DFT results

When InGa3N3As (Cm) is calculated with HISS, the volume is 14.4 Å^3/atom.
When ilmenite MgTiO3 is calculated with DFT (LDA), the volume is 10.0 Å^3/atom. When it is measured, the volume is 10.25 Å³/atom (diffraction).